C7H9N3O4 (P-1): calculated and measured properties

Volume. Calculations give 8.76 Å³/atom with r²SCAN+rVV10. In the lab it is 9.62 Å³/atom (298 K, diffraction).